Crystal & Symmetry & Case & Theory & Remark & Result & experiment \\
\hline
HZO & P-4m2 & +1.5% (001) biaxial strain & SevenNet-0+D3(BJ) (machine-learned potential) & - & volume 11 Å^3/atom & - \\
WRe & P3m1 & at 16 GPa & EAM (force field) & - & enthalpy difference with respect to the CsCl-type structure -260.8 meV per atom & - \\
MgCdSTe & P3m1 & +1% (0001) biaxial strain & PET-OMAD-S (machine-learned potential) & without LO-TO splitting & top zone-centre optical mode 336 cm-1 & - \\
AuGaSeTe & P4/mmm & - & MACE-MPA-0 (machine-learned potential) & - & elastic constant C44 18.58 GPa; ν_H 0.326; longitudinal wave speed c_L in a polycrystal 3.455 km/s; transverse sound velocity v_t of the polycrystalline aggregate 1.755 km/s; Debye temperature Θ_D from the average sound velocity 205.3 K & - \\
SnSi7 & R3m & +1% biaxial strain in the (0001) plane & PBE & doubtful: the gap is so narrow that the bands may be crossed or inverted & computed band-gap energy 0.1 eV & - \\
In3GaSe4 & P3m1 & +2% uniaxial strain parallel to [11-20] & HSE06@PBE & - & computed E_g^dir 0.832 eV & - \\
CuSbS2 & R3m & - & PET-OMat-S (machine-learned potential) & - & volume 23 Å^3/atom & CuSbS2 (Pnma): volume 20.70 Å³/atom (diffraction) \\
Mn2AuZn & P4/mmm & - & PBE & not the ground state & softest optical mode frequency at q = 0 (negative if unstable) 106.6 cm-1 & - \\
barium ditelluride & I4/mcm & +1% (001) biaxial strain & PBE & without LO-TO splitting & top zone-centre optical mode 166 cm-1 & - \\
MoSSe & P-6m2 & biaxially strained by +2% in the (0001) plane, cell otherwise fixed & LDA & - & strain energy 11.41 meV per atom; average in-plane stress (σ_xx + σ_yy)/2 (tensile > 0) 5.009 GPa & - \\
Sc3InAlN5 & Imm2 & -0.75% (001) biaxial strain & PBE & - & maximum first-shell bond length around indium 2.316 Å; relative change in the (001) interplanar spacing 0.391 % & - \\
TiO2 & P3121 & - & Buckingham (force field) & - & volume 21 Å^3/atom & TiO2 (P42/mnm): volume 10.39 Å³/atom (diffraction) \\
Na6CS & P-6m2 & - & PBEsol & - & volumetric mass density 1.785 g/cm3; mean nearest-neighbour distance 2.643 Å; cell length a 4.779 Å; lattice parameter c 8.562 Å; average distance from the S site to its 11 nearest neighbors 3.078 Å & - \\
CdSiSeTe2 & R3m & - & LDA & without LO-TO splitting & top zone-centre optical mode 358 cm-1 & - \\
cesium graphite & P6/mmm & - & PBEsol & - & DOS within ~0.2 eV of E_F 0.222 states/eV per atom & - \\
BaSr2Ti3O9 & P-3m1 & - & PBEsol & doubtful & orientationally averaged effective hole mass (harmonic average) 1.236 mₑ & - \\